DFT results

compound  symmetry  system  theory  remark  result  measured
Ga<sub>6</sub>P<sub>2</sub>AsSb<sub>3</sub>  P3m1, no. 156  -  PET-MAD-S 1.6 (machine-learned potential)  -  volume 24.9 Å³ per atom  -
Cu<sub>3</sub>Co<sub>2</sub>  R-3m, no. 166  -1.5% biaxial strain in the (0001) plane  EAM (force field)  -  volume 11.3 Å³ per atom  -
15R-ZnS  -  -  DFT (PBE)  doubtful: it includes the strain energy of another functional's geometry  formation enthalpy -0.79 eV per atom  ZnS (phase not stated): formation enthalpy = -206 kJ/mol (298 K)
ordered Ga<sub>0.75</sub>Al<sub>0.25</sub>P  Cm, no. 8  -  rVV10  -  volume 21.1 Å³ per atom  -
Co<sub>2</sub>FeMn  P2/m, no. 10  -  MEAM (force field)  -  B<sub>0</sub> 192 GPa  -
Sc<sub>3</sub>BN<sub>4</sub>  Cmc2<sub>1</sub>, no. 36  -  DFT (r2SCAN)  without LO-TO splitting  top zone-centre optical mode 1047 cm^-1  -
ordered Sc<sub>0.5</sub>Al<sub>0.5</sub>N  P4/mmm, no. 123  -1.6% biaxial strain in the (110) plane  DFT (PBE)  -  theoretical E<sub>g</sub> (direct) 0.680 eV  -
GeS  R3m, no. 160  +1% uniaxial strain along [0001]  PBEsol0  doubtful: the step to a band edge, which was taken from another method's bands, may not hold here  theoretical E<sub>g</sub> (direct) 0.858 eV  unstrained GeS (Pnma): smallest direct gap = 1.7 eV (single crystal, 20 K, photoreflectance)
Bi3Fe2AlO9  Cmmm  -  DFT (PBEsol)  -  cell parameter a 5.376 Å; b 16.19 Å; c 3.775 Å; density 9.192 g/cm³; mean distance to the closest neighbouring atom 2.016 Å  -
GeSSe  P3m1  -2.4% biaxial strain in the (0001) plane  PBE+D3(BJ)  -  out-of-plane strain normal to (0001) 2.268 %  -
hcp Ag  -  -0.75% biaxial strain in the (11-20) plane  DFT (r2SCAN)  -  cell parameter a 2.899 Å; density 10.39 g/cm³; out-of-plane strain normal to (11-20) 0.755 %  unstrained Ag (Fm-3m): density = 10524 kg/m³, or 10.524 g/cm³ (293 K, purest); unstrained Ag (P63/mmc): a = 2.93, c = 4.79 Å (diffraction)
rock-salt HfC  Fm-3m  -1% biaxial strain in the (001) plane  DFT (PBE)  -  average DOS within approximately ±0.2 eV of the Fermi level 0.141 states/eV per atom; ΔE vs. the undeformed cell 4.984 meV atom⁻¹; direction-averaged in-plane stress σ<sub>ip</sub> (positive for tension) -6.061 GPa  -